r2SCAN+rVV10 gives tetragonal HfZr$_{3}$Zn$_{2}$ in P4mm, no. 99 a volume of 20.0 Å³ per atom.

r²SCAN predicts that rhombohedral CaCN$_{2}$ in R$\bar{3}$m, no. 166 has a volume of 14.6 Å³ per atom. Experiment gives it a volume of 14.54 Å³/atom (diffraction).

r2SCAN+D3(BJ)-ATM gives orthorhombic CaO$_{2}$ in Pna2$_{1}$, no. 33 (-1% biaxial strain in the (001) plane) a volume of 12.2 Å³ per atom.

r²SCAN predicts that tetragonal MgZnO$_{2}$ in I4$_{1}$/amd, no. 141 (-1.6% uniaxial strain along [001]) has a volume of 9.5 Å³ per atom.